{"compound": "pyrite-type Bi2Pt", "space_group": "Pa-3, cubic", "method": "PBE", "remark": "doubtful: it includes the strain energy of another functional's geometry", "energy of formation [eV/atom]": -0.21}
{"compound": "SnZrPb2O6", "space_group": "P4mm, tetragonal", "method": "RPBE", "hole mass (harmonic mean over directions) [m_e]": 1.051}
{"compound": "MgCdHgO3", "space_group": "Cmc21", "method": "PET-OMat-S (machine-learned potential)", "bulk modulus [GPa]": 92}
{"compound": "CrKO2", "space_group": "C2/m, monoclinic", "method": "LDA+U", "calculated band gap [eV]": 2.53}
{"compound": "Ta4VC5", "space_group": "R-3m", "method": "PBE", "energy of formation [eV/atom]": -0.60}
{"compound": "NiCo3Ge4", "space_group": "R3, rhombohedral", "method": "PET-OMAD-S (machine-learned potential)", "volume [Å³/atom]": 12.0}
{"compound": "WNbS2Se2", "space_group": "P3m1, trigonal", "system": "(0001)-plane biaxial strain: -2.4%", "method": "PBE+D3(BJ)", "strain normal to the (0001) plane [%]": 0.712}
{"compound": "ordered Ga0.5Al0.5As0.5Sb0.5", "space_group": "R3m, rhombohedral", "method": "r2SCAN", "mean electron mass [m_e]": 0.10}
{"compound": "HfIn2MgO6", "space_group": "P-3m1, trigonal", "system": "+2.25% [11-20] uniaxial strain, lateral dimensions fixed", "method": "PBEsol", "energy relative to the unstrained cell [meV/atom]": 3.888, "uniaxial stress, positive in tension [GPa]": 4.353}
{"compound": "Zn3P2", "space_group": "Pn-3m, cubic", "system": "with the lattice vectors of Zn3As2", "method": "r2SCAN", "remark": "doubtful", "density of states within about 0.2 eV of the Fermi level [states/eV per atom]": 0.089}
{"compound": "FeLiP2O7", "space_group": "P21, monoclinic", "system": "ferromagnetic", "method": "HSE06", "calculated band gap [eV]": 3.65, "measured": "FeLiP2O7 (P21): optical gap 2.58 eV (single crystal, absorption edge in optical transmission)"}
{"compound": "SnMg2", "space_group": "Fm-3m, cubic", "system": "with the lattice vectors of Mg2Pb", "method": "PET-OMat-S (machine-learned potential)", "remark": "without LO-TO splitting", "top optical phonon [cm-1]": 194, "measured": "unstrained SnMg2 (antifluorite, Fm-3m): highest zone-centre phonon 221 cm⁻¹ (ceramic, 300 K, Raman spectroscopy)"}
{"compound": "ordered Sr0.5Ca0.5HfO3", "space_group": "Fm-3m, cubic", "method": "r2SCAN", "remark": "doubtful", "energy of formation [eV/atom]": -3.54}
{"compound": "FeCa2SbO6", "space_group": "P21/m, monoclinic", "method": "PBE+U", "volume [Å³/atom]": 12.1}
{"compound": "trigonal Se", "space_group": "P3121", "system": "-1% uniaxial strain along [11-20]", "method": "HSE06@PBE", "calculated smallest direct gap [eV]": 1.671, "measured": "unstrained Se (P3221): smallest direct gap 1.95 eV (at an unstated temperature)"}
{"compound": "Pb3CGe2", "space_group": "Cm, monoclinic", "method": "PET-MAD-S 1.6 (machine-learned potential)", "bulk modulus [GPa]": 52}
{"compound": "Cr2PBr2I", "space_group": "Pmm2, orthorhombic", "method": "LDA", "net moment [μB/atom]": 1.00}
{"compound": "Ta3NbO10", "space_group": "Amm2", "method": "PBEsol", "calculated band gap [eV]": 2.67}
{"compound": "Ni4CoSi10", "space_group": "I4/m, tetragonal", "system": "shear strain of +3% between the [001] and [100] directions", "method": "PBEsol", "density of states within about 0.4 eV of the Fermi level [states/eV per atom]": 0.237, "energy relative to the unstrained cell [meV/atom]": 4.165, "shear stress [GPa]": 3.276}
{"compound": "SnSSe", "system": "sheet, on the lattice of TiSSe", "method": "PBE", "remark": "doubtful", "electron affinity [eV]": 4.95}
{"compound": "Cr2MoSi6", "space_group": "C222, orthorhombic", "system": "(010)-plane biaxial strain: +1%", "method": "PBEsol", "energy relative to the unstrained cell [meV/atom]": 3.522, "mean in-plane stress, positive in tension [GPa]": 4.775}
{"compound": "cubic TiS2", "space_group": "Fd-3m, cubic", "method": "TPSS", "remark": "doubtful: it includes the strain energy of another functional's geometry", "energy of formation [eV/atom]": -1.30, "measured": "TiS2 (hexagonal, P-3m1): formation enthalpy -407.1 kJ/mol (298 K)"}
{"compound": "ordered TiGe0.5Si0.5O4", "space_group": "C2/m, monoclinic", "system": "with the lattice vectors of Sn2GeSiO8", "method": "r2SCAN", "hole mass (harmonic mean over directions) [m_e]": 1.710}
{"compound": "SnO2", "space_group": "P42/nmc, tetragonal", "method": "LDA", "hole mass (harmonic mean over directions) [m_e]": 0.992}